Formula	Space group	Functional	Result	expt.
α-TeO$_{2}$	-	hybrid DFT (HSE06)	theoretical direct band gap 4.26 eV	smallest direct gap 3.79 eV (alpha-TeO2 (paratellurite), powder, diffuse reflectance spectroscopy)
half-Heusler ZrCoSb	-	DFT (r2SCAN)	theoretical direct band gap 1.96 eV	-
AlAsS$_{4}$	No. 82	hybrid DFT (HSE06)	theoretical direct band gap 2.84 eV	-
K$_{3}$Pb$_{3}$Sn$_{2}$SiH$_{3}$	No. 157	hybrid DFT (HSE06)	theoretical direct band gap 0.43 eV	-
CsSrBrCl$_{2}$	No. 140	hybrid DFT (HSE06)	theoretical direct band gap 6.29 eV	-
BaCu$_{2}$GeS$_{4}$	No. 121	hybrid DFT (HSE06)	theoretical direct band gap 1.95 eV	BaCu2GeS4 (P3121): band gap 2.47 eV (powder)
NaLiUO$_{4}$	No. 62	hybrid DFT (HSE06)	theoretical direct band gap 3.99 eV; theoretical E$_{g}$^SOC 3.49 eV	-
Rb2HgO2	I4/mmm	hybrid DFT (HSE06)	theoretical direct band gap 3.65 eV	-
Tl$_{3}$Bi$_{2}$I$_{9}$	No. 164	hybrid DFT (HSE06)	theoretical direct band gap 2.43 eV	-
CaMn$_{2}$Bi$_{2}$	No. 11	hybrid DFT (HSE06)	theoretical direct band gap 0.57 eV	-
SrPb$_{2}$I$_{6}$	No. 162	hybrid DFT (HSE06)	theoretical direct band gap 3.47 eV	-
LaBiO2Br2	P21/m	hybrid DFT (HSE06)	theoretical direct band gap 4.64 eV	-
alpha-LiNH$_{2}$	No. 82	hybrid DFT (HSE06)	theoretical direct band gap 5.08 eV	-
CsBiCdCl$_{6}$	No. 149	hybrid DFT (HSE06)	theoretical direct band gap 5.11 eV	-
Tl$_{2}$CdO$_{2}$	No. 164	hybrid DFT (HSE06)	theoretical direct band gap 2.10 eV; volumetric mass density 9.46 g/cm3; formation energy with respect to competing phases 13 meV/atom	-
Rb2RhH5	P4/mmm	hybrid DFT (HSE06)	theoretical direct band gap 2.14 eV	-
NbHS$_{2}$	No. 194	hybrid DFT (HSE06)	theoretical direct band gap 2.77 eV	-
ordered Cs$_{0.5}$Na$_{0.5}$As	No. 20	hybrid DFT (HSE06)	theoretical direct band gap 0.94 eV	-
H$_{3}$B$_{3}$O$_{3}$	No. 146	hybrid DFT (HSE06)	theoretical direct band gap 7.37 eV	-
ordered NaGa$_{0.5}$Al$_{0.5}$SiO$_{4}$	No. 81	hybrid DFT (HSE06)	theoretical direct band gap 6.41 eV	-
MgIn2Se4	P21/m	hybrid DFT (HSE06)	theoretical direct band gap 1.91 eV	-
Rb$_{2}$Sr$_{2}$W$_{3}$O$_{12}$	No. 5	DFT (r2SCAN)	theoretical direct band gap 4.91 eV	-
CsSbSe$_{2}$	No. 166	hybrid DFT (HSE06)	theoretical direct band gap 1.64 eV	-
K$_{2}$Pd$_{3}$O$_{4}$	No. 166	hybrid DFT (HSE06)	theoretical direct band gap 3.13 eV	-